First-principles data

In the lab, TiO2 (P42/mnm) shows a band gap of 3.0 eV (rutile). HSE gives rutile (titanium(IV) oxide) a calculated bandgap of 3.46 eV. GGA-PBEsol gives orthorhombic HfSnO4 (space group Pmmm) a calculated bandgap of 1.98 eV. rev-vdW-DF2 gives NaLi3Cl4 (space group Pm-3m) a calculated bandgap of 5.74 eV. GGA-PBEsol gives monoclinic ordered YSc0.5In0.5Al4N6 (space group Cm) a calculated bandgap of 2.74 eV. HSE06@PBE predicts that monoclinic ordered In0.25Ga0.5Al0.25P(010) surface (space group Cm) (7.8 Å film) has a calculated bandgap of 2.45 eV. Experiment gives bulk Ag (Fm-3m) a band gap of 0 eV (a metal, no gap). LDA gives the (0001) surface of hcp Ag (space group P63/mmc) (9.4 Å film) a calculated bandgap of 0.00 eV. In experiments on Bi2Te3 (R-3m), the band gap is 0.15 eV (300 K). LDA predicts that rhombohedral Bi2Te3 (dibismuth tritelluride) (space group R-3m) has a calculated bandgap of 0.15 eV. SCAN predicts that trigonal InGaAlSb3(11-20) surface (space group P3m1) (4.4 Å film) has a calculated bandgap of 1.25 eV. r2SCAN+D3(BJ) predicts that a (10-10)-oriented surface of trigonal Ca2NH (dicalcium nitride hydride) (space group P-3m1) (15.0 Å film) has a calculated bandgap of 0.72 eV. When Mn2B (phase not stated) is measured, the band gap is 0 eV (a metal, no gap). BLYP gives Mn2B (space group I4/mcm) (remark: doubtful) a calculated bandgap of 0.00 eV. In experiments on CdSe (F-43m), the band gap is 1.7 eV (sphalerite, 300 K, direct). r²SCAN gives sphalerite-type cadmium(II) selenide a calculated bandgap of 0.95 eV. PBE0@PBE predicts that cubic LiAgS (space group F-43m) has a calculated bandgap of 2.26 eV. HSE gives tetragonal ordered K0.5Na0.5H(110) surface (space group P4/mmm) (10.3 Å film) a calculated bandgap of 3.75 eV. PW91 predicts that the (110) surface of CsCl-type LiAg (space group Pm-3m) (6.7 Å film) has a calculated bandgap of 0.00 eV. vdW-DF2 gives the (11-20) surface of CsKBr2 (space group P-3m1) (9.4 Å film) a calculated bandgap of 4.00 eV. Measurements on bulk Si (4-layer polytype, P63/mmc) find a band gap of 1.2 eV (optical transmission). LDA predicts that hexagonal diamond elemental silicon(11-20) surface (space group P63/mmc) (5.7 Å film, hydrogen-capped) has a calculated bandgap of 2.04 eV.